Simulation summary

- AlZn₂AgLa₄(10-10) surface (space group R-3m, No. 166), 7.6 Å thick film: r2SCAN+SOC calculated band gap 0.00 eV
- MnP-type NiSi(001) surface (space group Pnma, No. 62), 13.8 Å thick film: DFT-HSE06 calculated band gap 0.00 eV [experiment: bulk NiSi (Pnma): band gap = 0 eV (a metal, no gap)]
- Nb2CuSi2 (space group Immm), (100) surface, 12.8 Å film: HSE03 calculated band gap 0.00 eV
- Ba5SnS6 (space group C2/m): SOGGA calculated band gap 1.58 eV
- Au₄Si(110) surface (space group I-42m, No. 121), 15.9 Å thick film: DFT-HSE06 calculated band gap 0.00 eV
- SnY₂C(11-20) surface (space group P6₃/mmc, No. 194), 9.0 Å thick film: DFT-PBEsol calculated band gap 0.00 eV
- IrPTe (space group P21/c), (001) surface, 9.1 Å film: N12-SX calculated band gap 0.44 eV
- RhTiCoSe₄(010) surface (space group Cm, No. 8), 8.7 Å thick film: DFT-PBEsol calculated band gap 0.00 eV
- W₄Nb(100) surface (space group C2/m, No. 12), 19.4 Å thick film: DFT-PBEsol calculated band gap 0.00 eV
- wolframite-type WFeO₄(001) surface, 4.9 Å thick film: PBEsol+DMFT calculated band gap 2.18 eV
- CuMoTi₂ (space group Fm-3m, No. 225): DFT-HSE06 calculated band gap 0.00 eV
- In₂PdIrBa(100) surface (space group P4/nmm, No. 129), 9.3 Å thick film: DFT-r2SCAN calculated band gap 0.00 eV
- Au2Cu8Si (space group C2/m), (100) surface, 6.3 Å film: DFT-HSE06 calculated band gap 0.00 eV
- LaSe₂(100) surface (space group Immm, No. 71), 4.3 Å thick film: DFT-HSE06 calculated band gap 2.61 eV [experiment: LaSe2 (P21/c): band gap = 1.06 eV (film, optical transmission)]
- Ge2SbTe4 (space group C2/m): HSEsol calculated band gap 0.00 eV
- ordered ZnAs₀.₂₅P₁.₇₅ (space group P1, No. 1): B1WC calculated band gap 2.11 eV
- MnFeSi2 (space group P21): DFT-r2SCAN calculated band gap 0.00 eV
- YbCsS₂ (space group R-3m, No. 166): HSE12s (remark: 4f levels left out) calculated band gap 3.03 eV
- BiCu (space group Pmma, No. 51), 2D sheet, 1 layer thick: DFT (LDA) calculated band gap 0.00 eV [experiment: bulk BiCu (phase not stated): band gap = 0 eV (a metal, no gap)]
- InNO₂ (space group P3₁21, No. 152): DFT-HSE06 calculated band gap 1.85 eV
- RhMo₂Ti₂(110) surface (space group I4/mmm, No. 139), 4.4 Å thick film: DFT-r2SCAN calculated band gap 0.00 eV
- Ca3PtAl3Sn2 (space group P-62m), (10-10) surface, 12.5 Å film: DFT-HSE06 calculated band gap 0.00 eV
- Sr₅N₂S₂ (space group C2/m, No. 12): DD-r2SCANH calculated band gap 2.06 eV
- AgCeAs₂ (space group P4/nmm, No. 129): DFT-HSE06 calculated band gap 0.00 eV